{"formula": "La7Ni3", "sg": "P63mc", "xc": "PBE", "average volume per atom [Å³/atom]": 28.7, "measured": "volume = 28.83 Å³/atom (diffraction)"}